Computed values

Mn₂CoNi₂Si in C2/m, #12 by DFT-r2SCAN => computed energy gap 0.00 eV
NiPd₆B in R3̄, #148 by DFT-r2SCAN => computed energy gap 0.00 eV
K2NiF4-type Ca₂SiO₄ in I4/mmm, #139 by DD-r²SCANH => computed energy gap 7.60 eV
BaOsO₃ in Pm3̄m, #221, spin-restricted by DFT-r2SCAN => computed energy gap 0.00 eV; vs observed: BaOsO3 (Pm-3m): band gap 0 eV (a metal, no gap)
CuCoIn₂Se₅ in P2₁/c, #14 by r²SCAN+rVV10 => computed energy gap 0.00 eV
Zr₂TiO₆ in I4₁/amd, #141 by DFT-r2SCAN => computed energy gap 2.58 eV
Hg₂W₉O₂₇ in Cm, #8 by DFT-HSE06 => computed energy gap 0.76 eV
Lu₂CdS₄ in I4̄2d, #122 by DFT-HSE06 => computed energy gap 2.85 eV; vs observed: Lu2CdS4 (Fd-3m): band gap 2.5 eV (powder, 300 K, optical)
Pr₂B₄O₈ICl in P1, #1 by DFT-HSE06 (remark: 4f levels left out) => computed energy gap 5.07 eV
KGe₂N₃ in Cmc2₁, #36 by DFT-HSE06 => computed energy gap 3.25 eV
NiFe2SiO6 in C2/m by r²SCAN+U => computed energy gap 1.24 eV
LiCrHB₂O₆ in C2/c, #15 by r²SCAN+U => computed energy gap 0.18 eV
K3BiO4 in P2/c by DFT-r2SCAN => computed energy gap 1.50 eV
Rb2CuVO4 in C2/c by DFT-r2SCAN => computed energy gap 2.84 eV
AgGeF3 in C2/m by DFT-r2SCAN => computed energy gap 3.23 eV
Th₂Co₃P₂N₂ in I4mm, #107 by r²SCAN+rVV10 => computed energy gap 0.00 eV
Sn₃Se₇ in P3̄m1, #164 by r²SCAN+rVV10 => computed energy gap 0.00 eV
YGeRuO6 in P312 by DFT-r2SCAN => computed energy gap 1.34 eV
ordered Ga₀.₅Al₁.₅O₃ in P1̄, #2 by DFT-HSE06 => computed energy gap 5.81 eV; vs observed: Ga0.5Al1.5O3 (alloy, R-3c): band gap 7.88 eV (film, XPS energy-loss onset)
Zn₄InP₅ in P2/m, #10 by r²SCAN+rVV10 => computed energy gap 0.15 eV
YAl(BO₃)₂ in Ibam, #72 by r²SCAN+rVV10 => computed energy gap 5.09 eV
TiP₂S₆ in Fdd2, #43 by r²SCANh => computed energy gap 2.29 eV
Mn₂GeSe₅ in C222₁, #20 by HSE06+D3 => computed energy gap 1.74 eV
Ca₂FeGaO₅ in Ima2, #46 by DFT-HSE06 => computed energy gap 3.26 eV
Cs₂ZnSn in P3₁21, #152 by DFT-r2SCAN => computed energy gap 0.79 eV
Ag₅HgIn₂ in Amm2, #38 by r²SCAN+rVV10 => computed energy gap 0.00 eV
Sr₂VO₄F in C2/c, #15 by DFT-r2SCAN => computed energy gap 4.35 eV
Cu₂Au₄O₃ in Pm, #6 by DFT-r2SCAN => computed energy gap 0.00 eV
Sc₂MnAlBi in P2₁/m, #11 by r²SCAN+rVV10 => computed energy gap 0.00 eV
ordered Mg₃Sb₁.₅As₀.₅ in P3m1, #156 by HSE06+D3 => computed energy gap 0.78 eV
Fe₃MoO₆ in Pna2₁, #33 by r²SCAN+U => computed energy gap 1.44 eV
Zn₃TeSe₂ in P3m1, #156 by r²SCAN+rVV10 => computed energy gap 1.04 eV